Computed values

compound  symmetry  system  method  remark  result  experiment
Y4Al2O  I4/mmm  -  MACE-MPA-0 (machine-learned potential)  -  volume 24.2 Å3/atom  -
CoNiGeSi3  R3m  -  HSE06 hybrid DFT  -  calculated VBM–CBM gap 0.00 eV  -
KTaSe2  P-6m2  -  DFT (PBEsol)  -  Debye temperature derived from elastic moduli 276.4 K  -
Pb4SSe2Te  Cmmm  -  HSE06 hybrid DFT  -  calculated VBM–CBM gap 0.72 eV  -
TaNiGe  Pnma  -  r2SCAN meta-GGA  -  Debye temperature derived from elastic moduli 357.1 K  -
Si5C  P3m1  at 2 GPa  SCAN+rVV10  -  mean density of states in a window of roughly ±0.2 eV centred on EF 0.074 states/eV per atom  -
CsGeSbI6  P312  at 1 GPa  PBE0  -  calculated direct band gap 3.679 eV  -
Pt3Cd  Pm-3m  -  MACE-MPA-0 (machine-learned potential)  -  volume 16.5 Å3/atom  -
ZrNiCuSi2  I-4m2  -  TM  -  volume 13.7 Å3/atom  -
CaHfN2  I-42d  -  DFT (PBEsol)  -  c13 99.32 GPa; c33 77.61 GPa; c44 62.76 GPa; Voigt-Reuss-Hill Poisson ratio ν_VRH 0.355; polycrystalline P-wave velocity 4.338 km/s; isotropic aggregate VS 2.058 km/s  -
CaRhN  P4_2/mmc  -  r2SCAN meta-GGA  -  mean density of states in a window of roughly ±0.2 eV centred on EF 0.424 states/eV per atom  -
In4AlGaP2Sb4  P1  -  PET-OMat-S (machine-learned potential)  -  GH 25.39 GPa; E_Hill 64.52 GPa; highest Gamma-point phonon wavenumber of the calculated cell 391.0 cm-1; enthalpy of mixing ΔH_mix from the Cm end members In2AlPSb2 and In2GaPSb2 0.097 meV/atom; Voigt-Reuss-Hill Poisson ratio ν_VRH 0.271; hardness (Vickers, empirical estimate) 3.834 GPa  -
W4Ru  I4/m  -  DFT (PBEsol)  -  volume 15.3 Å3/atom  -
CuHfAs2  R-3m  -  DFT (PBEsol)  -  volume 18.1 Å3/atom  -
CoPdCu  Imm2  -  DFT (PBEsol)  -  density ρ 10.33 g/cm^3; mean nearest-neighbour (NN) spacing 2.551 Å; unit-cell parameter a 2.632 Å; cell parameter along the b axis 3.593 Å; cell length c 7.780 Å; mean bond length between the Pd site and its 12 nearest neighbours 2.594 Å  -
WCu3Al4  Cmmm  -  DFT (PBEsol)  -  mean density of states in a window of roughly ±0.2 eV centred on EF 0.325 states/eV per atom; GH 67.68 GPa; E_Hill 176.5 GPa; Voigt-Reuss-Hill Poisson ratio ν_VRH 0.304; polycrystalline P-wave velocity 5.677 km/s; isotropic aggregate VS 3.015 km/s  -
TaRu5Si4  P4/mmm  -  WC  -  mean density of states in a window of roughly ±0.2 eV centred on EF 0.373 states/eV per atom  -
CoPtCu10  C2/m  -  PBEsol+SOC  -  net magnetic moment μ 0.10 Bohr magnetons per atom  -
Ca2PdN2  I4/mmm  -  DFT-LDA  -  volume 14.9 Å3/atom  -
TaNb2Mo3  P4/mmm  -  DFT (PBEsol)  -  mean density of states in a window of roughly ±0.4 eV centred on EF 0.711 states/eV per atom  -
Rb2ZrCl6  R-3  +3.6% biaxial strain in the (11-20) plane  PET-MAD-S 1.6+D3(BJ) (machine-learned potential)  -  volume 30.0 Å3/atom  unstrained Rb2ZrCl6 (Fm-3m): volume = 29.29 Å³/atom (diffraction)
CoPSe  P2_13  on the lattice of RhPSe  HSE06 hybrid DFT  -  calculated VBM–CBM gap 1.61 eV  -
CaAu2Al  P63/mmc  -  DFT (PBEsol)  -  lowest optical phonon frequency at Γ (imaginary shown as negative) 53.15 cm-1; 300 K lattice-scattering resistivity in the basal plane 10.39 μΩ-cm; e-ph resistivity at 300 K (I ∥ c) 35.19 μΩ-cm; total EPC strength λ 0.353; electronic mean free path at T = 300 K 10.79 nm  -
Cs2SrRuO6  Fm-3m  -  DFT-LDA  doubtful  directionally averaged hole effective mass (harmonic mean) 3.537 m_e  -